DFT results

Fe$_2$Mn (C2/m) by MACE-MPA-0 (machine-learned potential) => Hill-averaged shear modulus G$_H$ 89.85 GPa, VRH-averaged elastic modulus E 218.4 GPa, polycrystalline Poisson's ratio ν (Hill average) 0.216, longitudinal wave velocity of the polycrystalline aggregate 5.352 km/s, polycrystalline shear wave velocity 3.222 km/s, θ$_D$^el 482.1 K
fcc cobalt metal by SevenNet-0 (machine-learned potential) => Hill-averaged shear modulus G$_H$ 56.43 GPa, VRH-averaged elastic modulus E 146.8 GPa, c$_{11}$ 168.5 GPa, c$_{12}$ 99.44 GPa, c$_{44}$ 78.41 GPa, polycrystalline Poisson's ratio ν (Hill average) 0.300 [measured: Young's modulus 199.7 GPa (β (fcc), 298 K), C11 225 GPa (298 K), C12 160 GPa (298 K), C44 92 GPa (298 K), Poisson's ratio 0.337 (β (fcc), 298 K); Co (P63/mmc): shear modulus 77.47 GPa (polycrystal, averaged literature data, extrapolated to 0 K with empirical linear temperature law)]
Cd$_4$SSe$_2$Te (P3m1) by Stillinger-Weber (force field) => Hill-averaged shear modulus G$_H$ 28.40 GPa, VRH-averaged elastic modulus E 71.83 GPa, c$_{11}$ 87.91 GPa, c$_{12}$ 32.33 GPa, c$_{13}$ 30.00 GPa, c$_{33}$ 97.87 GPa
Al$_3$AsGa$_2$P$_4$ (R3m) by GFN1-xTB (tight binding) => Hill-averaged shear modulus G$_H$ 36.72 GPa, VRH-averaged elastic modulus E 93.17 GPa, c$_{11}$ 124.1 GPa, c$_{12}$ 43.06 GPa, c$_{13}$ 34.77 GPa, c$_{33}$ 130.6 GPa
HfSc$_3$ (P-6m2) by PET-OMAD-S (machine-learned potential) => Hill-averaged shear modulus G$_H$ 29.69 GPa, VRH-averaged elastic modulus E 75.90 GPa, c$_{11}$ 98.17 GPa, c$_{12}$ 38.43 GPa, c$_{13}$ 35.87 GPa, c$_{33}$ 97.23 GPa
NiSi$_8$Ti$_7$ (Pm) by SevenNet-l3i5 (machine-learned potential) => Hill-averaged shear modulus G$_H$ 69.95 GPa, VRH-averaged elastic modulus E 182.2 GPa, polycrystalline Poisson's ratio ν (Hill average) 0.302, longitudinal wave velocity of the polycrystalline aggregate 7.494 km/s, polycrystalline shear wave velocity 3.988 km/s, θ$_D$^el 542.9 K
Nb$_2$TaW$_3$ (C2/m) by PET-OMat-S (machine-learned potential) => Hill-averaged shear modulus G$_H$ 66.70 GPa, VRH-averaged elastic modulus E 182.3 GPa, highest phonon frequency at q = 0 for the cell used in the calculation 230.7 cm-1, energy relative to the Amm2 ordering -0.106 meV/atom, polycrystalline Poisson's ratio ν (Hill average) 0.366, longitudinal wave velocity of the polycrystalline aggregate 4.616 km/s
2H-zinc monosulfide by DFT-LDA => Hill-averaged shear modulus G$_H$ 36.71 GPa, VRH-averaged elastic modulus E 96.48 GPa, c$_{11}$ 137.8 GPa, c$_{12}$ 65.88 GPa, c$_{13}$ 51.72 GPa [measured: shear modulus 33.3 GPa (single crystal), Young's modulus 87.3 GPa (single crystal), C11 124 GPa (wurtzite (2H), single crystal, 298 K), C12 66.3 GPa, C13 50.9 GPa]
rock-salt aluminium nitride by rev-vdW-DF2 => Hill-averaged shear modulus G$_H$ 222.3 GPa, VRH-averaged elastic modulus E 513.4 GPa, c$_{11}$ 422.9 GPa, c$_{12}$ 160.4 GPa, c$_{44}$ 316.4 GPa [measured: AlN (P63mc): shear modulus 126 GPa (ceramic, hot-pressed), Young's modulus 310 GPa (ceramic, 99.8% purity)]
GaIn$_4$N$_6$Sc (P3m1) by SevenNet-0 (machine-learned potential) => Hill-averaged shear modulus G$_H$ 48.41 GPa, VRH-averaged elastic modulus E 128.5 GPa, c$_{11}$ 191.2 GPa, c$_{12}$ 94.54 GPa, c$_{13}$ 86.89 GPa, c$_{33}$ 196.7 GPa
AgGa$_2$Ti (Fm-3m) by PET-OMat-S (machine-learned potential) => Hill-averaged shear modulus G$_H$ 16.35 GPa, VRH-averaged elastic modulus E 46.17 GPa, c$_{11}$ 104.4 GPa, c$_{12}$ 79.39 GPa, c$_{44}$ 19.54 GPa, polycrystalline Poisson's ratio ν (Hill average) 0.412
Mo$_5$Ta (P2/m) by PET-OMAD-S (machine-learned potential) => Hill-averaged shear modulus G$_H$ 86.71 GPa, VRH-averaged elastic modulus E 232.8 GPa
AgLiBi2O6 (R3) by MACE-MPA-0 (machine-learned potential) => Hill-averaged shear modulus G$_H$ 29.88 GPa, VRH-averaged elastic modulus E 80.36 GPa, c$_{11}$ 142.8 GPa, c$_{12}$ 79.84 GPa, c$_{13}$ 56.91 GPa, c$_{33}$ 114.6 GPa
FeMnNi$_5$Pt (Imma) by PET-OMat-S (machine-learned potential) => Hill-averaged shear modulus G$_H$ 92.45 GPa, VRH-averaged elastic modulus E 236.5 GPa, highest phonon frequency at q = 0 for the cell used in the calculation 271.6 cm-1, energy relative to the Amm2 ordering -0.883 meV/atom, polycrystalline Poisson's ratio ν (Hill average) 0.279, longitudinal wave velocity of the polycrystalline aggregate 5.366 km/s
In4ScAl3N8 (Cm) by PET-MAD-S 1.6 (machine-learned potential) => Hill-averaged shear modulus G$_H$ 72.81 GPa, VRH-averaged elastic modulus E 190.1 GPa, polycrystalline Poisson's ratio ν (Hill average) 0.306, longitudinal wave velocity of the polycrystalline aggregate 6.916 km/s, polycrystalline shear wave velocity 3.659 km/s, θ$_D$^el 513.9 K
AlGa$_3$Mg$_2$O$_8$ (R-3m) by SevenNet-l3i5 (machine-learned potential) => Hill-averaged shear modulus G$_H$ 75.41 GPa, VRH-averaged elastic modulus E 196.4 GPa, c$_{11}$ 289.4 GPa, c$_{12}$ 118.4 GPa, c$_{13}$ 92.54 GPa, c$_{33}$ 304.9 GPa